First-principles data

Hf2 S6 Zr1, 2D slab, -0.75% in-plane biaxial strain
functional: GGA-PBEsol
remark: doubtful
effective mass of electrons: 0.41 m₀

Al2 Ni1 (space group Immm, #71), (001) biaxial strain, ε = -2.4%
functional: r²SCAN
lowest zone-center optical phonon frequency (negative if imaginary): 214.1 1/cm

K1 Nb1 O6 Sr1 W1 (space group F-43m, #216)
functional: PET-OMat-S (machine-learned potential)
longitudinal wave velocity of the polycrystalline aggregate: 6.335 km/s
transverse elastic wave velocity in the polycrystal: 3.089 km/s
elastic Debye temperature θ_D: 433.6 K

O4 Si1 Ti1 (space group I4_1md, #109), (100)-plane biaxial strain: +1.5%, cell clamped out of plane
functional: GLLB-SC
remark: doubtful
effective mass of electrons: 3.19 m₀

ScGaO3 (space group R3c), at 2.5 GPa
functional: GGA-PBE
computed bandgap energy: 3.80 eV

β′-ZnAg (space group Pm-3m)
functional: GGA-PBE
remark: without LO-TO splitting
highest-frequency Γ mode without LO–TO splitting: 145 1/cm

Cs1 O1 (space group Immm, #71), P = 4 GPa
functional: PET-MAD-S 1.6 (machine-learned potential)
remark: without LO-TO splitting
highest-frequency Γ mode without LO–TO splitting: 863 1/cm
lab value: Cs1 O1 (Immm) at ambient pressure: highest zone-centre phonon 742 cm⁻¹ (by Raman scattering)

Co1 Cu1 Ni2 (space group R3m, #160)
functional: PET-OMat-S (machine-learned potential)
VRH shear modulus G: 82.23 GPa
E_Hill: 215.2 GPa
elastic constant C11: 331.4 GPa
elastic constant C12: 133.5 GPa
elastic constant C13: 104.5 GPa
elastic constant C33: 339.8 GPa

Cr2 Ti1 (space group P6_3/mmc, #194), constrained to the HfCr2 lattice
functional: BLYP
DOS within ~0.4 eV of E_F: 0.936 states/eV per atom

O7 Si2 Y2 (space group P2_1/m, #11), +2% [100] uniaxial strain, lateral dimensions fixed
functional: PET-OMat-S (machine-learned potential)
strain energy: 2.731 meV per atom
σ (uniaxial, tension positive): 3.276 GPa

S4 Tl2 Zn1 Zr1 (space group C2/m, #12), (001) biaxial strain, ε = +1%
functional: PET-MAD-S 1.6 (machine-learned potential)
cell volume per atom: 23.6 Å^3/atom

CuPt-ordered InGaP2 (space group R3m), +2% biaxial strain in the (0001) plane
functional: GFN1-xTB (tight binding)
cell volume per atom: 24.8 Å^3/atom

CaCu5 (space group P6/mmm), +1.5% biaxial strain in the (0001) plane
functional: GGA-PBEsol
remark: doubtful
strain energy: 2.086 meV per atom

B3 C1 V1 Y1 (space group Pbam, #55)
functional: GGA-PBE
largest atomic spin magnetic moment: 0.420 μB

Cu6ZnBi (space group Pmm2), -1% biaxial strain in the (010) plane
functional: r²SCAN
DOS within ~0.2 eV of E_F: 0.285 states/eV per atom
strain energy: 0.598 meV per atom
average in-plane stress (tensile positive): -0.731 GPa

Fe6CoPd (space group Amm2)
functional: GGA-PBEsol
computed bandgap energy: 0.00 eV

Cd1 Mg1 Te3 Zn1 (space group P3m1, #156)
functional: GGA-PBE
remark: without LO-TO splitting
highest-frequency Γ mode without LO–TO splitting: 256 1/cm

Ge1 Pd3 (space group Pm-3m, #221)
functional: PET-OMat-S (machine-learned potential)
VRH shear modulus G: 57.42 GPa
E_Hill: 154.8 GPa
elastic constant C11: 222.1 GPa
elastic constant C12: 143.0 GPa
elastic constant C44: 73.76 GPa
ν (Hill average): 0.348

Mo4AlSe8 (space group F-43m), started as Imm2
functional: PET-OMat-S (machine-learned potential)
remark: doubtful: the cell's symmetry or starting geometry may have kept it from a lower structure
cell volume per atom: 20.8 Å^3/atom

rock-salt YbO
functional: GGA-PBE
remark: doubtful
cell volume per atom: 13.3 Å^3/atom
lab value: volume 14.35 Å³/atom (diffraction)

Re2 S1 Se7 W2 (space group P3m1, #156)
functional: LDA
DOS within ~0.4 eV of E_F: 0.548 states/eV per atom

Al1 Bi2 Ga1 (space group P-4m2, #115)
functional: GGA-PBEsol
calculated density: 7.918 g cm⁻³
mean nearest-neighbor separation: 2.884 angstrom
a: 4.376 angstrom
lattice parameter c: 5.637 angstrom
mean bond length between the Al site and its 12 nearest neighbours: 3.442 angstrom

Ga3 In1 Se3 Te1 (space group P3m1, #156), under uniaxial strain of +1% in the [11-20] direction
functional: PBE+D3(BJ)
average Poisson strain: -0.255 %

As1 In2 N1 (space group P-4m2, #115)
functional: PET-MAD-S 1.6 (machine-learned potential)
cell volume per atom: 21.3 Å^3/atom

chalcopyrite MgGeAs2
functional: r²SCAN
elastic constant C33: 74.75 GPa
elastic constant C44: 42.08 GPa
ν (Hill average): 0.289
longitudinal wave velocity of the polycrystalline aggregate: 4.892 km/s
transverse elastic wave velocity in the polycrystal: 2.663 km/s
elastic Debye temperature θ_D: 303.9 K

Cu12As4S13 tennantite
functional: PET-OMAD-S (machine-learned potential)
cell volume per atom: 17.5 Å^3/atom
lab value: volume 18.24 Å³/atom (diffraction)

Bi2 Ge1 S2 Te2 (space group Imm2, #44)
functional: GGA-PBE
calculated density: 5.644 g cm⁻³
mean nearest-neighbor separation: 2.704 angstrom
a: 5.675 angstrom
lattice parameter b: 6.052 angstrom
lattice parameter c: 13.87 angstrom
mean first-shell distance ⟨R⟩ for the Bi site: 2.994 angstrom

Co1 Cu1 (space group Fd-3m, #227)
functional: GGA-PBE
remark: doubtful: it includes the strain energy of another functional's geometry
ΔH_f: 0.14 eV atom⁻¹

Ba1 Te3 Zr1 (space group P6_3/mmc, #194)
functional: GGA-PBEsol
remark: doubtful: it includes the strain energy of another functional's geometry
ΔH_f: -1.17 eV atom⁻¹

Bi1 Br1 Te1 (space group P6_3mc, #186), constrained to the BiTeCl lattice
functional: HSEsol
computed direct band gap: 1.435 eV
lab value: unstrained Bi1 Br1 Te1 (P3m1): smallest direct gap 0.5 eV (295 K, absorption edge)

WMoSe2Te2 (space group P-6m2), +0.5% biaxial strain in the (0001) plane
functional: LDA
computed bandgap energy: 0.62 eV

Sb2 Se3, 2D slab
functional: LDA
a: 3.948 angstrom
lattice parameter b: 9.596 angstrom
mean nearest-neighbor separation: 2.694 angstrom
separation of the outermost nuclei along the surface normal: 6.167 angstrom